Simulation summary

gold(I) sulfide (Au2S) (Pn-3m) by DFT-r2SCAN => B_0 78 GPa [measured: bulk modulus 16.4 GPa (cubic cuprite-type, powder, 300 K, diamond-anvil cell synchrotron XRD)]
Ra4Ag2O7 (P21/c) by r²SCAN+U => B_0 78 GPa
Y10Ge3Si3 (P-62m) by DFT-r2SCAN => B_0 75 GPa
A15 Mo3Ge by DFT-r2SCAN => B_0 253 GPa